{"compound": "Co3Si", "space_group": "Fm-3m", "method": "r²SCAN", "bulk modulus B [GPa]": 226}
{"compound": "Mg3IrO6", "space_group": "R3", "method": "r²SCAN", "formation enthalpy [eV/atom]": -2.07}
{"compound": "SrTiO2(TeO3)", "space_group": "P2_1/c", "method": "r²SCAN", "net magnetic moment μ [Bohr magnetons per atom]": 0.00}
{"compound": "iron(II) bromide (FeBr2)", "space_group": "Pnnm", "method": "r2SCAN+U+rVV10", "formation enthalpy [eV/atom]": -0.79, "experiment": "FeBr2 (P-3m1): formation enthalpy = -244.7 kJ/mol (powder, 298.15 K, solution calorimetry in aqueous KBr and Br2)"}
{"compound": "Y2TiAl", "space_group": "P2_1/m", "method": "r²SCAN", "mass per unit volume [g/cm3]": 4.23, "E_hull (compound itself excluded from the hull) [meV atom⁻¹]": 60, "cohesive energy per atom [eV/atom]": 4.34, "density of states at the Fermi level [per eV per atom]": 0.62}
{"compound": "Cd2O(OH)F", "space_group": "C2/m", "method": "r2SCAN+rVV10", "formation enthalpy [eV/atom]": -1.50}
{"compound": "NiMnO2", "space_group": "Pnnm", "method": "r2SCAN+U", "bulk modulus B [GPa]": 176}
{"compound": "CoTa2S6", "space_group": "Pnnm", "method": "a learned potential, on a structure that the potential relaxed and DFT didn't", "mean atomic volume of the structure optimised with a machine-learned potential and not with DFT [Å^3/atom]": 17.90, "ΔEf with both energy and relaxation from an ML potential instead of DFT [eV/atom]": -0.819, "machine-learned force field energy above the hull of competing phases (MLFF-optimised geometry, not optimised by DFT) [meV atom⁻¹]": 147}
{"compound": "metaboric acid (HBO2)", "space_group": "P2_12_12_1", "method": "r2SCAN+rVV10", "bulk modulus B [GPa]": 78}
{"compound": "LiBa3Sc2InAs2O5", "space_group": "I-4m2", "system": "(116) surface", "method": "r²SCAN", "surface energy per unit area [J/m^2]": 1.02}
{"compound": "manganese ferrite (MnFe2O4)", "space_group": "P3m1", "method": "the RPA on the spins' coupling (on r2SCAN+U's orbitals)", "RPA energy difference ΔE = E(AFM) − E(FM) [meV per magnetic atom]": -299}
{"compound": "copper cobaltite (CuCo2O4)", "space_group": "P-1", "method": "r2SCAN+U", "average volume per atom [Å^3/atom]": 9.7}
{"compound": "alpha-bismuth niobate", "method": "the RPA on two polymorphs", "change in the energy above the starting phase on going from DFT to RPA [meV atom⁻¹]": 0.0, "RPA energy relative to the starting structure [meV atom⁻¹]": 0.0}
{"compound": "PbAu2O5", "space_group": "Imma", "method": "r2SCAN+rVV10", "average volume per atom [Å^3/atom]": 15.9}
{"compound": "Sc3Ge2", "space_group": "Cmme", "method": "r²SCAN", "formation enthalpy [eV/atom]": -0.91}
{"compound": "ordered AlAs0.5P0.5", "space_group": "I-42d", "method": "r²SCAN", "formation enthalpy [eV/atom]": -0.68}
{"compound": "rubidium stannate (Rb2SnO3)", "space_group": "Cmcm", "system": "(100) surface", "method": "r²SCAN", "surface energy per unit area [J/m^2]": 0.44}
{"compound": "Zr(HPO4)F2", "space_group": "P2", "method": "r²SCAN", "mass per unit volume [g/cm3]": 3.50, "E_hull (compound itself excluded from the hull) [meV atom⁻¹]": 49, "cohesive energy per atom [eV/atom]": 5.57}
{"compound": "AlGe", "space_group": "Pmma", "method": "r²SCAN", "average volume per atom [Å^3/atom]": 19.5}
{"compound": "NaFeAs", "space_group": "P4/nmm", "method": "the relaxation of a second structure type (r2SCAN)", "DFT-calculated bandgap Eg of the half-Heusler polymorph [eV]": 0.61}
{"compound": "GeSbAsSe5", "space_group": "P-1", "method": "r2SCAN+rVV10", "formation enthalpy [eV/atom]": -0.24}
{"compound": "Ac2NI3", "space_group": "C2/m", "method": "vdW-DF-cx", "calculated Eg [eV]": 1.23}
{"compound": "Th2Pt2Cd", "space_group": "P4/mbm", "method": "r²SCAN", "mass per unit volume [g/cm3]": 13.38, "E_hull (compound itself excluded from the hull) [meV atom⁻¹]": -31, "cohesive energy per atom [eV/atom]": 5.97, "density of states at the Fermi level [per eV per atom]": 0.70}
{"compound": "Pd2In3", "space_group": "P-3m1", "method": "r²SCAN", "mass per unit volume [g/cm3]": 9.27, "E_hull (compound itself excluded from the hull) [meV atom⁻¹]": -38, "cohesive energy per atom [eV/atom]": 3.63, "density of states at the Fermi level [per eV per atom]": 0.27}
{"compound": "Nb3As4", "space_group": "Cm", "method": "r2SCAN+rVV10", "formation enthalpy [eV/atom]": -0.56}
{"compound": "ScZnIn", "space_group": "F-43m", "method": "SCAN", "mass per unit volume [g/cm3]": 5.96, "density of states at the Fermi level [per eV per atom]": 0.22}
{"compound": "LaVP2", "space_group": "Cm", "method": "r2SCAN+rVV10", "net magnetic moment μ [Bohr magnetons per atom]": 0.03}
{"compound": "NiAs-type VTe", "space_group": "P63/mmc", "system": "(10-12) surface", "method": "r2SCAN+rVV10", "surface energy per unit area [J/m^2]": 0.96}
{"compound": "TiRu3B2", "space_group": "Amm2", "system": "NM calculation", "method": "r²SCAN", "mass per unit volume [g/cm3]": 9.15, "cohesive energy per atom [eV/atom]": 6.45, "density of states at the Fermi level [per eV per atom]": 0.591}
{"compound": "cadmium gallium telluride (CdGa2Te4)", "space_group": "P-42_1m", "method": "r²SCAN", "formation enthalpy [eV/atom]": -0.44}
{"compound": "AgCuFe2Se4", "space_group": "I-4", "method": "HSE", "calculated Eg [eV]": 1.38}
{"compound": "La8Zr5Tc3O28", "space_group": "R-3m", "method": "r²SCAN", "rigidity modulus [GPa]": 88, "Young's modulus [GPa]": 226}